Calculated properties

- Cs2NiCl5(100) surface (#107), 18.0 Å film: DFT (PBEsol) magnetic moment 0.12 μB per atom
- Sc2FeCo3 (#194): PBEsol+SOC magnetic moment 0.66 μB per atom
- USb(001) surface (#225), 15.2 Å film: DFT (PBEsol) (remark: doubtful) magnetic moment 1.36 μB per atom
- CoCrO4 (Cmcm): BEEF-vdW magnetic moment 0.16 μB per atom
- naquite (FeSi), (001) slab, 6.6 Å film: r2SCAN meta-GGA magnetic moment 0.90 μB per atom
- LaCmCl6 (#174): DD-r2SCANH magnetic moment 0.88 μB per atom
- ZrFeSb (P63mc): HSE06 hybrid DFT magnetic moment 0.63 μB per atom
- LaVN2(10-10) surface (#152), 16.0 Å film: DFT (PBEsol) magnetic moment 0.14 μB per atom
- CrBr2 (#136): DFT (PBEsol) (remark: doubtful: it relaxed to a cell whose proportions differ from the given one's by over 8%) magnetic moment 1.33 μB per atom
- Mn5ZnGa4 (P4/mmm), (101) surface, 7.9 Å film: r2SCAN meta-GGA magnetic moment 1.83 μB per atom
- MnCoO4 (#12), two-dimensional crystal, 2 layers: r2SCAN+D3(BJ) magnetic moment 0.67 μB per atom
- BaVAs2O8 (#12): r2SCAN meta-GGA magnetic moment 0.08 μB per atom
- Co2Pt (#62): mBEEF magnetic moment 1.40 μB per atom
- MnFeB3 (Cmcm), (001) surface, 5.9 Å film: DFT (PBEsol) magnetic moment 0.65 μB per atom
- HfMoO4 (#141): HSE06 hybrid DFT magnetic moment 0.33 μB per atom
- V2CrCo (P4/mmm): DFT (PBEsol) magnetic moment 0.21 μB per atom
- Cr2AlC (#166): HSE12s magnetic moment 1.36 μB per atom
- Fe5Pt4Pd (#123): HSE06 hybrid DFT magnetic moment 1.80 μB per atom
- FeNi3P2(001) surface (#15), 10.3 Å film: DFT (PBEsol) magnetic moment 0.09 μB per atom
- NbCo2 (#194): r2SCAN meta-GGA magnetic moment 0.91 μB per atom
- RbCuMnS2 (#119): mBJ magnetic moment 1.00 μB per atom
- ThCr2Si2-type LaCo2P2: DFT-LDA magnetic moment 0.19 μB per atom; vs observed: net moment = 0.184 μB/atom (at 2 K, from Arrott plots of the magnetisation, on a single crystal)
- Fe2Al3(001) surface (#139), 21.4 Å film: WC magnetic moment 0.00 μB per atom
- MgMnF4(010) surface (#15), 10.8 Å film: WC magnetic moment 0.83 μB per atom
- CrAl2 (#141): HSE06 hybrid DFT magnetic moment 1.11 μB per atom
- CrSb3Se4S4 (#12): mBEEF magnetic moment 0.18 μB per atom
- SmOF (#62): r2SCAN meta-GGA magnetic moment 1.67 μB per atom
- TaCo2Al5(100) surface (#139), 3.9 Å film: HSE03 magnetic moment 0.39 μB per atom
- ReMoAu10 (#44): r2SCAN meta-GGA magnetic moment 0.25 μB per atom
- ZrMnPt2(100) surface (#139), 6.0 Å film: DFT-LDA magnetic moment 1.02 μB per atom
- LaCrF6(001) surface (#225), 12.6 Å film: HSE12s magnetic moment 0.38 μB per atom
- Tl2MnSnCl6 (#148): HSE06 hybrid DFT (remark: not the ground state) magnetic moment 0.50 μB per atom